With HSEsol, we obtain for ThSi2-type uranium disilicide a local spin moment on U of 2.25 Bohr magnetons. With r²SCAN+rVV10, we obtain for Mn3Ta2O8 (space group I41/a) a cell length a of 11.187 Å and a cell parameter along the c axis of 9.768 Å. Experiment gives it a = 11.273 Å (tetragonal anion-deficient fluorite-related, 300 K, powder neutron diffraction). With LDA, we obtain for Cs2Cd3Te4 (space group Ibam) a formation energy of -0.69 eV atom⁻¹. Calculations on cesium tetrachlorocuprate (space group Pnma) with optB86b-vdW (remark: in its own antiferromagnetic order) yield a net magnetic moment μ of 0.00 μB/atom. In experiments on Cs2CuCl4 (tetragonal layered, I4/mmm), the saturation moment per atom is 0.1557 μB (in the basal plane, 2 K, SQUID magnetization).